| crystal | symmetry | case | functional | remark | result | expt. |
|---|---|---|---|---|---|---|
| antifluorite Mg2Ge | Fm-3m | Cr substituting for Mg, 1 in 32 | HLE16 | - | calculated widest gap near the Fermi level 0.520 eV; calculated gap between filled and empty levels 0.000 eV | undoped Mg2Ge (Fm-3m): band gap 0.57 eV (optical indirect gap) |
| In2Ir2O7 | Fd-3m, No. 227 | - | r2SCAN-L | - | density of states within about 0.4 eV of the Fermi level 0.678 states/eV per atom | - |
| Hf3Zr3MnSn2 | P-62m | - | r²SCAN | - | formation energy -0.3 eV per atom | - |
| MgV2O4 | I4_1/amd, No. 141 | - | PBEsol+U | - | density of states within about 0.4 eV of the Fermi level 0.409 states/eV per atom; largest spin moment on one atom 1.814 μB | ordered moment 0.7 μB (for V, neutron diffraction) |
| La2Sc2Ge2N | I4/mmm, No. 139 | neutral lanthanum-on-scandium antisite defect (La_Sc), 35-atom cell | GGA-PBEsol | - | density of states within about 0.4 eV of the Fermi level 0.624 states/eV per atom | - |
| rhombohedral Ag₃KRb₂Sb₂ | R3̄m | neutral Rb-on-K antisite defect, relative to the pure elements, supercell of 32 atoms | LAK | doubtful: it includes the strain energy of another functional's geometry | formation energy -0.1 eV | - |
| Hf2PdCu2 | P4/mbm | Ag substituting for Pd, 1 in 6 | optB86b-vdW | doubtful: it includes the strain energy of another functional's geometry | substitution energy 1.0 eV | - |
| BaIn2Te4 | P4/nbm, No. 125 | - | MACE-MPA-0 (machine-learned potential) | - | volume 40 Å³ per atom | - |
| In2Ga6N7As | P3m1, No. 156 | neutral nitrogen vacancy (V_N) (site 4 of 7), 48-atom cell, from the pure elements | N12 | doubtful: it includes the strain energy of another functional's geometry | formation energy 2.5 eV | - |
| Ba4SbTe2Br | I4/mmm, No. 139 | (100) face, 10.3 Å film | SCAN | doubtful: it includes the strain energy of another functional's geometry | surface energy 0.3 J/m² | - |
| NbVO5 | Pnma, No. 62 | carbon dopant on an oxygen site (C_O) (site 3 of 4), 1 in 20 | HSEsol | - | calculated widest gap near the Fermi level 2.077 eV; calculated gap between filled and empty levels 2.077 eV; net spin moment of the cell 2 μB; largest spin moment on one atom 0.882 μB | - |
| IrB | - | (100) thin film, about 8 Å thick, with Rh for the outermost Ir | r²SCAN | - | work function 5.0 eV | - |
| Mg3WO6 | P2_1/c, No. 14 | tantalum dopant on a tungsten site (Ta_W), 1 in 4 | revTPSS | - | net spin moment of the cell 1 μB; largest spin moment on one atom 0.170 μB | - |
| TiRu3Al2 | P4/mmm, No. 123 | (101) face, 11.4 Å film | HSE | - | calculated band gap 0.0 eV | - |
| AlPSe3 | R3, No. 146 | - | vdW-DF3-opt2 | - | electron effective mass 0.29 electron masses | - |
| In2Sn5 | Immm, No. 71 | (100) face, 8.5 Å film | HSE | - | calculated band gap 0.0 eV | - |